Ca2YZn3 (P4/mmm)
functional: GGA-PBEsol
energy of formation: -0.26 eV per atom

Cu2ZnSnSe4 (I-42m)
functional: AM05
remark: doubtful: it includes the strain energy of another functional's geometry
energy of formation: -0.37 eV per atom
measured: Cu2ZnSnSe4 (I-4): formation enthalpy -392 kJ/mol, or -0.5079 eV/atom (calorimetry of direct synthesis from the elements)

Ba1 Mn1 O1 S1 (No. 11)
functional: vdW-DF-C09
remark: doubtful: it includes the strain energy of another functional's geometry
energy of formation: -2.04 eV per atom

Ca1 Cl1 I1 (No. 12)
functional: PET-MAD-S 1.6+D3(BJ) (machine-learned potential)
energy of formation: -2.45 eV per atom

Al1 Ga3 Y4 (No. 123)
functional: MS2
remark: doubtful: it includes the strain energy of another functional's geometry
energy of formation: -0.59 eV per atom

Cu1 Pd2 Zr1 (No. 139)
functional: r²SCAN
energy of formation: -0.62 eV per atom

Br1 Cl3 K1 Pd1 Tl1 (No. 6)
functional: rVV10
energy of formation: -1.22 eV per atom

Au3Cu2 (C2/m)
functional: PET-OMAD-S (machine-learned potential)
energy of formation: -0.03 eV per atom